| Formula | Space group | Functional | Result | measured |
|---|---|---|---|---|
| linnaeite (Co3S4) | - | MS2 | local spin moment on Co 2.14 μB | - |
| brownmillerite-type Sr2Co2O5 | Ima2 | r2SCAN+rVV10 | local spin moment on Co 2.70 μB; local spin moment on O 0.30 μB | ordered moment = 3.12 μB (for Co, give or take 0.13, the larger of two, on the octahedral site, at 10 K, by neutron diffraction, on a powder) |
| CdCl2-type CoCl2 | - | PBE0 | local spin moment on Co 2.69 μB | ordered moment = 3.1 μB (rhombohedral, for Co, neutron diffraction) |
| rutile CoF2 | - | r2SCAN+U | local spin moment on Co 2.63 μB | ordered moment = 2.57 μB (for Co, at a low temperature) |